DFT results

Li2CuSb (P63/mmc); LDA; volume 16.8 Å³ per atom
trigonal CdHgS2 (P3m1, no. 156); PBE+D4; volume 25.6 Å³ per atom
CuAu-ordered AlGaN2, (001) biaxial strain, ε = -1%; PBE+D3; volume 10.9 Å³ per atom
hexagonal close-packed Re, at p = 2 GPa; GGA-PBE; volume 14.9 Å³ per atom; vs measured: Re (P63/mmc) at ambient pressure: volume = 14.71 Å³/atom (diffraction)
InN; GFN1-xTB (tight binding); volume 17.4 Å³ per atom; vs measured: volume = 15.39 Å³/atom (diffraction)
δ-Al3Ni2, at p = 4 GPa; EAM (force field); volume 13.0 Å³ per atom
alpha-Pt2Si, at p = 6 GPa; RPBE; volume 15.6 Å³ per atom; vs measured: Pt2Si (I4/mmm) at ambient pressure: volume = 15.49 Å³/atom (diffraction)
Ti (P6/mmm), +0.5% uniaxial strain along [1-100]; GGA-PBEsol; volume 16.5 Å³ per atom; vs measured: unstrained Ti (P63/mmc): volume = 17.66 Å³/atom (diffraction)
trigonal CaCd2P2 (P-3m1, no. 164), (0001) biaxial strain, ε = +1.2%; GGA-PBEsol; volume 22.0 Å³ per atom; vs measured: unstrained CaCd2P2 (P-3m1): volume = 22.28 Å³/atom (diffraction)
tetragonal AuPt (P4/mmm, no. 123); r²SCAN; volume 16.3 Å³ per atom
fluorite-type AuGa2; PBE+D4; volume 18.9 Å³ per atom; vs measured: volume = 18.57 Å³/atom (diffraction)
Al; GGA-PBEsol; volume 16.2 Å³ per atom; vs measured: volume = 16.41 Å³/atom (diffraction)
CaCu5-type YCu5 (P6/mmm); PET-OMAD-S (machine-learned potential); volume 14.3 Å³ per atom; vs measured: volume = 14.81 Å³/atom (diffraction)
cubic AsPtY (F-43m, no. 216); GGA-PBEsol; volume 21.2 Å³ per atom
rock-salt CHf (Fm-3m, no. 225), (110) biaxial strain, ε = -1%; PET-OMat-S (machine-learned potential); volume 12.3 Å³ per atom
hcp Mg (P6_3/mmc, no. 194), (0001) biaxial strain, ε = +3%; GGA-PBEsol; volume 23.5 Å³ per atom; vs measured: unstrained Mg (P63/mmc): volume = 23.24 Å³/atom (diffraction)
yuanjiangite (AuSn); SevenNet-l3i5 (machine-learned potential); volume 23.9 Å³ per atom; vs measured: volume = 22.35 Å³/atom (diffraction)
antifluorite Rb2S (Fm-3m, no. 225), (001) biaxial strain, ε = -0.8%; PBE+D3(BJ); volume 37.8 Å³ per atom; vs measured: unstrained Rb2S (Fm-3m): volume = 37.31 Å³/atom (diffraction)
Al2Cu (Immm); PET-OMat-S (machine-learned potential); volume 14.6 Å³ per atom; vs measured: Al2Cu (I4/mcm): volume = 14.96 Å³/atom (diffraction)
half-Heusler NiSbY, at p = 1.5 GPa; BLYP; volume 22.2 Å³ per atom; vs measured: NiSbY (F-43m) at ambient pressure: volume = 20.96 Å³/atom (diffraction)
V (Im-3m); GGA-PBEsol; volume 12.9 Å³ per atom; vs measured: volume = 13.88 Å³/atom (diffraction)
D022 TiAl3 (I4/mmm), +1% uniaxial strain along [110]; GGA-PBEsol; volume 15.7 Å³ per atom
hexagonal SeZn; LDA; volume 21.4 Å³ per atom; vs measured: volume = 22.39 Å³/atom (diffraction)
hexagonal Al5Mo (P6_322, no. 182); GGA-PBEsol; volume 15.2 Å³ per atom; vs measured: volume = 15.43 Å³/atom (diffraction)
WC-type SZr; PET-OMAD-S (machine-learned potential); volume 17.3 Å³ per atom; vs measured: SZr (P4/nmm): volume = 19.88 Å³/atom (diffraction)
trigonal CaGaHSi (P3m1, no. 156); GGA-PBE; volume 17.5 Å³ per atom; vs measured: volume = 17.26 Å³/atom (diffraction)
C15 Au2Na; GGA-PBEsol; volume 19.8 Å³ per atom; vs measured: volume = 20.16 Å³/atom (diffraction)
trigonal LaO3Y (P3m1, no. 156), at p = 3 GPa; GGA-PBE; volume 15.0 Å³ per atom
cubic Li (Im-3m, no. 229); GGA-PBEsol; volume 20.1 Å³ per atom; vs measured: volume = 21.63 Å³/atom (293 K, diffraction)
rhombohedral MgTe2Zn (R3m, no. 160); PET-OMAD-S (machine-learned potential); volume 30.6 Å³ per atom
Ag (Im-3m); GGA-PBEsol; volume 16.8 Å³ per atom; vs measured: Ag (Fm-3m): volume = 17.06 Å³/atom (diffraction)
stishovite (O2Si); BKS (force field); volume 7.6 Å³ per atom; vs measured: volume = 7.77 Å³/atom (300 K, diffraction)